| Compound | Symmetry | Theory | Result | experiment |
|---|---|---|---|---|
| BeBa2H6 | No. 121 | r2SCAN | magnetic moment 0.00 Bohr magnetons per atom | - |
| ErTlS2 | No. 166 | PBE | enthalpy of formation -1.50 eV per atom | - |
| Rb5Mn6F17 | Cmmm | r2SCAN+U | enthalpy of formation -3.02 eV per atom | - |
| Ac3Rb2AsS4 | No. 166 | HSE06 | calculated minimum direct energy gap 2.15 eV | - |
| UBC | No. 63 | PBE | calculated electronic band gap 0.00 eV | - |
| MnF2 | No. 62 | r2SCAN+U | V/N 11.8 A^3/atom | MnF2 (P42/mnm): volume 13.10 Å³/atom (diffraction) |
| TlSbF6 | No. 148 | HSE06 | calculated minimum direct energy gap 5.68 eV | - |
| Li16CaMg12 | I-43m | r2SCAN | density ρ 1.18 g/cm^3; E_hull (compound itself excluded from the hull) 51 meV per atom; cohesive energy per atom 1.65 eV per atom; electronic density of states at the Fermi level N(EF) 0.47 per eV per atom | - |